First-principles data

When PtGe2O6 in P42/mnm is calculated with r2SCAN, the ΔH<sub>f</sub> is -1.4 eV/atom.
When double perovskite bismuth nickel manganese oxide in P2<sub>1</sub>/c, #14 is calculated with r2SCAN+U, the ρ is 8.99 g/cm3 and the E<sub>compound</sub> − E<sub>competing</sub> phases is 19 meV atom⁻¹.
When ScPt<sub>2</sub>Ge in Cmcm, #63 is calculated with anisotropic Eliashberg theory in r2SCAN, the T<sub>c</sub> (anisotropic Eliashberg, r2SCAN) is 0.2 K.
We ran r2SCAN on NaBO<sub>2</sub> (sodium metaborate) in R-3c, #167 and found that its low-frequency dielectric constant is 7.
We ran r2SCAN+U on Ti<sub>3</sub>Ta<sub>2</sub>V<sub>4</sub>WO<sub>20</sub> in Cmmm, #65 and found that its mean atomic volume is 11 Å3/atom.
When ScSnP<sub>2</sub> in R-3m, #166 is calculated with r2SCAN, the G-modulus is 57 GPa and the E-modulus is 140 GPa.
When Cu3ScS4 in I-42m is calculated with r2SCAN, the intermediate-to-maximum principal plasma frequency ratio is 1, the solar absorption efficiency of a flat surface is 69 %, the T<sub>vis</sub> (daylight, 200 nm thick film) is 15 %, the −Re(ε)/Im(ε) at a wavelength of 555 nm is 0.00, the reflectivity at 555 nm is 16 % and the difference in reflectivity between polarization directions at a wavelength of 555 nm is 0 points.
We ran HSE06+D3 on ScInSeS in R3m, #160 and found that its calculated minimum direct band gap is 1.80 eV, its ρ is 4.93 g/cm3 and its E<sub>compound</sub> − E<sub>competing</sub> phases is 67 meV atom⁻¹.
When ilmenite-type zinc metatitanate is calculated with r2SCANh, the high-frequency relative permittivity is 4.95, the wavenumber of the lowest optical phonon at the Γ point is 140 1/cm and the maximum phonon frequency ω<sub>max</sub> at Γ (with NAC) is 786 1/cm.
We ran r2SCAN+U on CuTiO<sub>3</sub> (copper titanate) in C2/m, #12 and found that its compression modulus is 110 GPa.
We ran at 0 K, r2SCAN on LiAg<sub>2</sub>SbSeS<sub>3</sub> in P1, #1 and found that its maximum r<sub>ij</sub>^S is 8.52 pm/V, its constant-strain n³r normalised by the permittivity along the field for the most favourable direction is 16.57 pm/V and its max. n³r^S is 154.5 pm/V.
When CuScInS<sub>4</sub> in Imma, #74 is calculated with r2SCAN+rVV10 (remark: the magnetic order is undecided), the highest magnetic moment on any atom is 0.08 μB, the spontaneous magnetization is 0.02 T, the absolute spin polarisation at the Fermi level is 6 % and the magnetic energy difference ΔE = E<sub>other</sub> − E<sub>FM</sub> (lowest-energy other order) is 0.0 meV per magnetic atom.
When ScSiS<sub>3</sub> in R-3, #148 is calculated with r2SCAN, the G-modulus is 17 GPa and the E-modulus is 43 GPa.
We ran r2SCAN on La<sub>2</sub>O<sub>2</sub>Te (lanthanum oxytelluride) in I4/mmm, #139 and found that its net magnetization is 0.0 Bohr magnetons per atom.
We ran linear response in r2SCAN on Ti2NbCN2 in P63mc and found that its electron-phonon coupling constant λ is 0.85.
When KBaBiUO7 in Ama2 is calculated with derived from AMSET without the carriers' screening of phonons (r2SCAN's bands fitted to HSE06's, with spin-orbit coupling), and from the phonons' Boltzmann equation (r2SCAN), the ZT_max (n-type, T = 900 K, κ<sub>ph</sub> scaled from 300 K) is 0.1.
When SrCaF in P4/nmm, #129 is calculated with r2SCAN, the ρ is 2.44 g/cm3, the E<sub>compound</sub> − E<sub>competing</sub> phases is 64 meV atom⁻¹, the crystal binding energy relative to isolated atoms is 3.64 eV/atom and the total DOS at the Fermi energy is 0.61 per eV per atom.
We ran HSE06 on KAuTe in P6<sub>3</sub>/mmc, #194 and found that its mean atomic volume is 32 Å3/atom. Measurements on KAuTe (P63/mmc) find a volume of 30.36 Å³/atom (diffraction).
We ran Boltzmann equation in PET-MAD, on a structure that the potential relaxed and DFT didn't on Ba3CaAlVO8 in Pc (temperature: 300) and found that its direction-averaged lattice thermal conductivity at 300 K from the phonon BTE with a machine-learning interatomic potential is 1.04 W m-1 K-1, its phonon thermal conductivity in the direction of highest conductivity at 300 K from Boltzmann transport calculations with an ML potential is 1.19 W m-1 K-1, its Boltzmann-transport lattice thermal conductivity κ<sub>l</sub> along the poorest-conducting direction at 300 K from a machine-learned force field is 0.93 W m-1 K-1, its lattice thermal conductivity anisotropy ratio κ<sub>max</sub>/κ<sub>min</sub> at 300 K (BTE, machine-learned potential) is 1.28, its orientation-averaged phonon thermal conductivity at 300 K excluding phonon-isotope scattering (BTE with MLIP force constants) is 1.05 W m-1 K-1 and its average phonon linewidth-to-frequency ratio at 300 K from the Boltzmann transport equation with a machine-learned interatomic potential is 4.48 %.
We ran vdW-DF3-opt2 on GaSiAsSe in R3m, #160 and found that its calculated minimum vertical gap of the isolated monolayer minus its band gap is 0.41 eV, its depth of the highest occupied state below the vacuum level in an isolated layer is 5.94 eV, its vacuum level difference across the freestanding monolayer is 0.13 eV, its calculated bulk-to-monolayer band-gap widening is 1.37 eV and its total magnetic moment per area of an isolated single layer is 0 μB per nm².
We ran r2SCAN on CaHgTi2O6 in I-42m and found that its ρ is 6.36 g/cm3, its E<sub>compound</sub> − E<sub>competing</sub> phases is 67 meV atom⁻¹ and its crystal binding energy relative to isolated atoms is 5.64 eV/atom.
When AlNb3O8 in P-4m2 is calculated with r2SCAN, the mean atomic volume is 12 Å3/atom.
We ran r2SCAN on Hg<sub>2</sub>TeF<sub>5</sub> in Cm, #8 (wavelength: 633, thickness: 10) and found that its minimum plasma frequency over polarization directions is 0.01 eV, its intermediate-to-maximum principal plasma frequency ratio is 0.29, its width of the transparency window above the lowest plasmon is 3.24 eV, its reflectivity at 633 nm is 30 %, its −Re(ε)/Im(ε) at a wavelength of 633 nm is 0.00 and its lightness index L* is 57.
When Mg<sub>2</sub>Ge<sub>3</sub>O<sub>8</sub> in C2/m, #12 (temperature: 300) is calculated with Boltzmann equation in PET-MAD, on a structure that the potential relaxed and DFT didn't, the direction-averaged lattice thermal conductivity at 300 K from the phonon BTE with a machine-learning interatomic potential is 18.53 W m-1 K-1, the phonon thermal conductivity in the direction of highest conductivity at 300 K from Boltzmann transport calculations with an ML potential is 23.98 W m-1 K-1, the Boltzmann-transport lattice thermal conductivity κ<sub>l</sub> along the poorest-conducting direction at 300 K from a machine-learned force field is 11.91 W m-1 K-1, the lattice thermal conductivity anisotropy ratio κ<sub>max</sub>/κ<sub>min</sub> at 300 K (BTE, machine-learned potential) is 2.01, the orientation-averaged phonon thermal conductivity at 300 K excluding phonon-isotope scattering (BTE with MLIP force constants) is 18.97 W m-1 K-1 and the average phonon linewidth-to-frequency ratio at 300 K from the Boltzmann transport equation with a machine-learned interatomic potential is 1.40 %.